Calculated properties

| formula | space group | theory | remark | result | observed |
|---|---|---|---|---|---|
| Ca₃Al₂O₆ | No. 148 | DFT (r2SCAN) | - | volume 13.6 Å³/atom | Ca3Al2O6 (Pm-3m): volume 13.43 Å³/atom (diffraction) |
| Sc₆C₃Se₂ | No. 12 | DFT (LDA) | - | bulk modulus 105 GPa | - |
| BaMn(AsO4)2 | C2/m | r2SCAN+U | - | volume 14.0 Å³/atom | - |
| (011) CBr₃F surface | No. 62 | r2SCAN+rVV10 | - | surface energy 0.11 J/m2 | - |
| (10-13) HfZrN surface | No. 156 | DFT (r2SCAN) | - | surface energy 2.13 J/m2 | - |
| CaI₂ | No. 164 | Boltzmann equation in r2SCAN+rVV10 | - | share of the lattice thermal conductivity that is tunnelling between modes at 300 K by the Boltzmann equation in r2SCAN 1.61 %; ratio of the best direction's lattice thermal conductivity to the worst's at 300 K by the Boltzmann equation in r2SCAN 4.23; lattice thermal conductivity in its worst direction at 300 K by the Boltzmann equation in r2SCAN 0.72 W/(m K); mean width of the phonons, as a share of their frequency, at 300 K by the Boltzmann equation in r2SCAN 1.83 %; mean lattice thermal conductivity at 300 K by the Boltzmann equation in r2SCAN 2.27 W/(m K) | - |
| Co₂CuGe₂ | No. 51 | DFT (r2SCAN) | - | density 8.63 g/cm³; energy above competing phases 24 meV/atom; cohesive energy 4.27 eV/atom; states at Fermi level 0.41 per eV per atom | - |
| Ag3SiS4 | I-42m | linear response in r2SCAN | - | electron-phonon coupling λ 0.79 | - |
| Li₅Sn₂ | No. 166 | Ziman's formula (on r2SCAN's electron-phonon coupling, with PBEsol's spin-orbit correction) | - | rise of the phonon-limited resistivity with temperature at 300 K in r2SCAN, with any correction for spin-orbit coupling 0.379 % per K | - |
| wurtzite-stannite Cu₂MgSiSe₄ | - | hybrid DFT (HSE06) | - | theoretical least direct gap 2.11 eV; theoretical band gap with spin-orbit coupling 2.08 eV; density 4.61 g/cm³; energy above competing phases -16 meV/atom | density 4.676 g/cm³ (orthorhombic, single crystal, calculated from X-ray cell) |
| Fe2CoAl | F-43m | DFT (r2SCAN) | - | bulk modulus 167 GPa | - |
| HoAlO₃ perovskite | - | hybrid DFT (HSE06) | 4f levels left out | theoretical least direct gap 7.65 eV | - |
| CaSiO3 | Pbca | DFT (r2SCAN) | - | density 3.06 g/cm³; energy above competing phases 42 meV/atom; cohesive energy 6.29 eV/atom | CaSiO3 (wollastonite, triclinic, P-1): density 2.905 g/cm³ |
| Na2LiMn(CO3)(PO4) | P1 | HSE06, on the structure from r2SCAN+U, of the electrons alone, at long wavelengths | - | birefringence 0.060; refractive index 1.571 | - |
| Y6AlSi2 | Immm | DFT (r2SCAN) | - | magnetic moment 0.03 μB/atom | - |
| rock-salt CaO | Fm-3m | r2SCANh | without LO-TO splitting | highest zone-center phonon 289 cm-1 | highest zone-centre phonon 295 cm⁻¹ (infrared dielectric response) |
| Fe₆CoAl | No. 166 | r2SCAN, with independent particles | - | film's extinction coefficient k at 365 nm 2.82; film's refractive index n at 365 nm 2.53 | - |
| (211) MgPt₇ surface | No. 225 | DFT (r2SCAN) | - | surface energy 1.92 J/m2 | - |
| AcNiZn₂ | No. 63 | DFT (r2SCAN) | - | width of the hyperbolic range of photon energy 0.00 eV; chroma C* 3; lightness L* 80; redness a* 2; yellowness b* -2; least plasma energy over polarisations 3.05 eV | - |
| CaTeO₃ | No. 148 | DFT (r2SCAN) | - | formation energy -2.10 eV/atom | CaTeO3 (phase not stated): formation enthalpy -1123 kJ/mol |
| Cs₂Te₃ | No. 36 | an optimally tuned hybrid with spin-orbit coupling | - | theoretical band gap 1.40 eV | - |
| T2-MgAl₂C₂ | No. 164 | an NMR calculation (GIPAW in r2SCAN-L, calibrated on measured shifts) | - | mean shift of ¹³C 46.4 ppm | - |
| wurtzite CdSe | - | DFT (r2SCAN) | - | magnetic moment 0.00 μB/atom | - |
| Ge₃Te₄ | No. 12 | DFT (r2SCAN) | - | magnetic moment 0.00 μB/atom | - |
| Ga₃AlO₆ | No. 2 | hybrid DFT (HSE06) | - | volume 10.2 Å³/atom | - |
| OsAl2 | I4/mmm | Boltzmann equation in r2SCAN | - | share of the lattice thermal conductivity that is tunnelling between modes at 300 K by the Boltzmann equation in r2SCAN 0.41 %; ratio of the best direction's lattice thermal conductivity to the worst's at 300 K by the Boltzmann equation in r2SCAN 1.03; lattice thermal conductivity in its worst direction at 300 K by the Boltzmann equation in r2SCAN 22.79 W/(m K); mean width of the phonons, as a share of their frequency, at 300 K by the Boltzmann equation in r2SCAN 0.79 %; mean lattice thermal conductivity in r2SCAN at 300 K 23.2 W/(m K) | - |
| K2NiF4-type Ba₂SnO₄ | - | DD-r2SCANH with spin-orbit coupling | - | theoretical band gap 5.54 eV | - |
| PaHfCo₂ | No. 139 | DFT (r2SCAN) | - | shear modulus 36 GPa; Young's modulus 99 GPa | - |
| Zn₃BeO₄ | No. 121 | a calculation of effective masses (r2SCAN on HSE06's structure, without spin-orbit coupling) | - | distance from the electrons' edge to the other spin's 0.00 eV; electrons' distance to the next band at their edge 4.00 eV; holes' least distance to the next band, among the states near their edge 0.00 eV; hole mass in the lightest direction 1.62 mₑ; hole mass in the heaviest direction 1.75 mₑ; distance from the holes' edge to the other spin's 0.00 eV | - |
| Hf₂ZrN₄ | No. 62 | G0W0 from r2SCAN | - | electrons' onset of fast impact ionisation by G0W0 6.66 eV; holes' onset of fast impact ionisation by G0W0 4.9 eV; lifetime of electrons 15 eV above the conduction bottom by G0W0 0.67 fs; theoretical band gap by G0W0, as the ionisation rates use it 2.03 eV | - |
| inverse spinel FeGa₂O₄ | No. 74 | Boltzmann equation in the hybrid HSE06 | - | share of the lattice thermal conductivity that is tunnelling between modes at 300 K by the Boltzmann equation in HSE06 2.31 %; mean width of the phonons, as a share of their frequency, at 300 K by the Boltzmann equation in HSE06 1.60 % | - |
| NiAsO3 | P-1 | r2SCAN+U | - | magnetic moment 0.00 μB/atom | - |